{"formula": "NaLiSnTeO6", "sg": "R3", "xc": "r²SCAN", "energy of formation [eV/atom]": -1.75}
{"formula": "WTiS2Se2", "sg": "P-6m2", "case": "-2.4% biaxial strain parallel to (0001)", "xc": "r2SCAN+D3(BJ)", "lattice constant a [Å]": 3.236, "lattice constant c [Å]": 12.60, "density [g/cm³]": 6.594, "mean distance to the nearest neighbour [Å]": 2.463, "shortest distance from Ti to its first shell of neighbours [Å]": 2.407, "longest distance from Ti to its first shell of neighbours [Å]": 2.407}
{"formula": "MgZnSe2", "sg": "Aem2", "xc": "r²SCAN", "hole mass (harmonic mean over directions) [m_e]": 0.418, "energy relative to the I-42d order [meV/atom]": -0.041}
{"formula": "Sc2BiSbTe6", "sg": "Cm", "xc": "rVV10", "remark": "without LO-TO splitting", "top optical phonon [cm-1]": 218}
{"formula": "Ba3CaPb2O8", "sg": "P-3m1", "xc": "r²SCAN", "mean electron mass [m_e]": 0.46}
{"formula": "TiBr2Cl", "sg": "Amm2", "xc": "r2SCAN+D3(BJ)", "volume [Å³/atom]": 26.7}
{"formula": "Mo2Co5NiAl4", "sg": "I4/mmm", "xc": "HSE", "calculated band gap [eV]": 0.00}
{"formula": "Ca2AuCu4As3", "sg": "P-4m2", "xc": "v2-sregTM", "calculated band gap [eV]": 0.00}
{"formula": "Ga2AlAs2P", "sg": "Imm2", "xc": "GGA-PBEsol", "energy of formation [eV/atom]": -0.39}
{"formula": "nitrogen dioxide", "sg": "P-1", "case": "pressure: 6 GPa", "xc": "PET-MAD-S 1.6+D3(BJ) (machine-learned potential)", "volume [Å³/atom]": 10.2, "experiment": "NO2 (P21/c) at ambient pressure: volume 13.54 Å³/atom (228 K, diffraction)"}
{"formula": "CaMgCo4", "sg": "F-43m", "xc": "r2SCAN-L", "volume [Å³/atom]": 14.3}
{"formula": "SrAu2GeS4", "sg": "I222", "xc": "EV93", "median energy of the optical transitions [eV]": 5.524}